Computed values

Sc2W2AlC2N (space group P6_3/mmc, hexagonal) by r2SCAN => rms group velocity of electrons at the Fermi energy 2.11 10⁵ m/s
Li5MgSn2 (space group I-42d, tetragonal) by r2SCAN => spectral width of the transparent region above the lowest plasmon frequency 0.69 eV, spectral width of the hyperbolic region 0.00 eV, chroma in the L*a*b* color space 21, CIE L* 68, a* -4, colour coordinate b* -20
Pd3CdPbS2 (space group R-3m, rhombohedral) by r2SCAN => mean atomic volume 19.8 Å³ per atom
PdIBr (space group Pmn21) by a calculation of effective masses (r2SCAN on HSE06+D3's structure, without spin-orbit coupling) => avg. m_h* 1.42 mₑ, electron effective mass for density of states calculations 7.26 mₑ, electron effective mass in the lightest direction 0.46 mₑ, heaviest principal electron mass 6.58 mₑ, CB to CB+1 separation ΔE at the CBM k-point 0.27 eV, DOS effective mass m_d* for holes 2.10 mₑ
CsK2AuO2 (space group Pnnm, orthorhombic) by r2SCAN => mean atomic volume 24.6 Å³ per atom [measured: CsK2AuO2 (Pnma): volume = 23.91 Å³/atom (diffraction)]
RbMo3S3 (space group P6_3/m, hexagonal) by r2SCAN => spectral width of the transparent region above the lowest plasmon frequency 1.26 eV, spectral width of the hyperbolic region 0.49 eV, chroma in the L*a*b* color space 10, CIE L* 66, a* 0.00, colour coordinate b* -10
B2 LuIr (space group Pm-3m, cubic) by r2SCAN => ρ_calc 16.43 g/cm³, energy relative to the most stable decomposition products -99 meV per atom, atomisation energy per atom 6.74 eV per atom, density of states at the Fermi level 0.31 per eV per atom
B2SO6 (space group I-42d, tetragonal) by r2SCAN, of the electrons alone, at long wavelengths => birefringence magnitude 0.021, refractive index 1.652
Si8BAs (space group I-4) by r2SCAN => net magnetization 0.00 μB/atom
Li2NiSn (space group F-43m, cubic) by r2SCAN => mean atomic volume 14.4 Å³ per atom
Y2SbTe5 (space group Amm2) by PBEsol => mean atomic volume 28.9 Å³ per atom
Cs2CaGeBr6 (space group R-3, rhombohedral) by r2SCAN+rVV10 => net magnetization 0.00 μB/atom
NaInPb6 (space group P-6m2) by r2SCAN => net magnetization 0.00 μB/atom
D019 Fe3Sn (space group P63/mmc) by r2SCAN, from the Fermi surface => direction-averaged plasma frequency 5.22 eV
Li10Sc3TeBr17 (space group I4/mcm) by r2SCAN => mean atomic volume 25.0 Å³ per atom
Zn4Ga4Mo3O16 (space group P63mc) by HSE06 => computed minimum direct band gap 3.03 eV